DFT results

1. strontium disulfide (C2/c, No. 15): r2SCAN mean high-frequency relative permittivity 4.909, directionally averaged long-wavelength refractive index 2.216
2. Zn2Cd2SeTe3 (C2, No. 5): PBEsol (remark: doubtful) mean high-frequency relative permittivity 8.882, directionally averaged long-wavelength refractive index 2.980
3. cesium hexafluoroscandate (I4/m, No. 87): PBEsol mean high-frequency relative permittivity 2.374, directionally averaged long-wavelength refractive index 1.541, n_e − n_o 0.014
4. NaAlPoTe (Ima2): r2SCAN+D3(BJ)-ATM mean high-frequency relative permittivity 7.408, directionally averaged long-wavelength refractive index 2.722
5. SrPbSn2O6 (R3, No. 146): PBEsol mean high-frequency relative permittivity 4.780, directionally averaged long-wavelength refractive index 2.186, n_e − n_o -0.013
6. SrCa3Te2S2 (Cmmm), +1.5% biaxial strain in the (001) plane, other dimensions held: AK13 mean high-frequency relative permittivity 4.551, directionally averaged long-wavelength refractive index 2.133
7. Al4AsSb3 (P-4m2): PBEsol (remark: doubtful) mean high-frequency relative permittivity 11.83, κ_l,avg (300 K) 26.94 W/m-K, phonon thermal conductivity κ_ph in the plane normal to c at 300 K 28.81 W/m-K, c-axis component of the lattice thermal conductivity tensor at 300 K 23.20 W/m-K, average κ_L at 300 K (isotopically pure) 27.38 W/m-K, directionally averaged long-wavelength refractive index 3.440
8. In2SnTe2S3 (P1, No. 1): r2SCAN (remark: doubtful) mean high-frequency relative permittivity 5.942, directionally averaged long-wavelength refractive index 2.438
9. YInSc2Al2N6 (Cm, No. 8): r2SCAN+D3(BJ) mean high-frequency relative permittivity 7.522, directionally averaged long-wavelength refractive index 2.743
10. ZrSnO4 (P2_12_12_1, No. 19): PBEsol mean high-frequency relative permittivity 5.464, directionally averaged long-wavelength refractive index 2.337
11. cadmium metastannate (P2_1/m, No. 11): PBEsol (remark: doubtful) mean high-frequency relative permittivity 4.626, directionally averaged long-wavelength refractive index 2.151
12. FrRbK2OBr2 (I4mm, No. 107): PBEsol (remark: doubtful) mean high-frequency relative permittivity 3.007, directionally averaged long-wavelength refractive index 1.734
13. BaHN (Pnma): PBEsol (remark: doubtful) mean high-frequency relative permittivity 5.040, directionally averaged long-wavelength refractive index 2.245
14. germanium nitride (I-43d, No. 220): r2SCAN+D3(BJ) mean high-frequency relative permittivity 5.274, directionally averaged long-wavelength refractive index 2.296, n_e − n_o 0.000 [experiment: Ge3N4 (Fd-3m): refractive index = 2.4 (Brillouin scattering combined with laser ultrasonics)]
15. Mg2C (Fm-3m), +1.5% biaxial strain in the (001) plane: BLYP (remark: doubtful) mean high-frequency relative permittivity 8.848, directionally averaged long-wavelength refractive index 2.975
16. Cd2Zn3S2Se3 (R3m, No. 160): r2SCAN+D4 (remark: doubtful) mean high-frequency relative permittivity 6.115, directionally averaged long-wavelength refractive index 2.473
17. ordered Mg0.4Zn0.6O (I-4m2, No. 119): PBEsol mean high-frequency relative permittivity 4.100, κ_l,avg (300 K) 27.41 W/m-K, phonon thermal conductivity κ_ph in the plane normal to c at 300 K 31.82 W/m-K, average κ_L at 300 K (isotopically pure) 29.36 W/m-K, directionally averaged long-wavelength refractive index 2.025
18. Al2HfO5 (Cmcm, No. 63): r2SCAN+D3(BJ) mean high-frequency relative permittivity 3.339, directionally averaged long-wavelength refractive index 1.827
19. Ba2AgP (R-3m, No. 166): HLE16 mean high-frequency relative permittivity 7.395, directionally averaged long-wavelength refractive index 2.719
20. CaNbNO2 (P4mm, No. 99): r2SCAN mean high-frequency relative permittivity 4.731, directionally averaged long-wavelength refractive index 2.175, n_e − n_o 0.079
21. FrTlInCl3 (Cmmm): PBEsol mean high-frequency relative permittivity 3.884, directionally averaged long-wavelength refractive index 1.971
22. K6B2Sb3As (P1): PBEsol mean high-frequency relative permittivity 5.537, directionally averaged long-wavelength refractive index 2.353
23. SrCaMgN6C6O6 (R3): r2SCAN+D3(BJ)-ATM mean high-frequency relative permittivity 3.294, directionally averaged long-wavelength refractive index 1.815, n_e − n_o -0.309
24. Cs2GeCl2I2 (I4/mmm, No. 139): PBEsol (remark: doubtful) mean high-frequency relative permittivity 4.965, directionally averaged long-wavelength refractive index 2.228